Computed values

Task: estimate the PBEsol result for AlWCr₂N₄ [P3m1] (remark: doubtful).
Answer: E_f -0.69 eV per atom

Q: What does PBEsol give for NdNiPdAl3 [P63/mmc]?
A: The E_f is -0.66 eV per atom.

Experimentally, VO2 (P21/c) has a formation enthalpy of -715.5 kJ/mol (298 K).
Task: estimate the LAK result for VO₂ [Pnma] (remark: doubtful: it includes the strain energy of another functional's geometry).
Answer: E_f -2.71 eV per atom

Task: estimate the PET-MAD-S 1.6 (machine-learned potential) result for AlHf₆SiC₄ [P6̄m2].
Answer: E_f -0.95 eV per atom

Task: estimate the PET-OMat-S (machine-learned potential) result for Ag5CuGaSn [Pmm2].
Answer: E_f 0.01 eV per atom

Q: What does PBEsol give for Pb₅S₂Se₂Te [I4mm]?
A: The E_f is -0.48 eV per atom.

In experiments on SiS2 (Ibam), the formation enthalpy is -250 kJ/mol, or -0.88 eV/atom (298 K, thermochemical tables).
Q: What does PBE+D3 give for CdI2-type SiS₂?
A: The E_f is -0.65 eV per atom.

Q: What does optB88-vdW give for Al₂B₂N₃P [P6̄m2]?
A: The E_f is 0.86 eV per atom.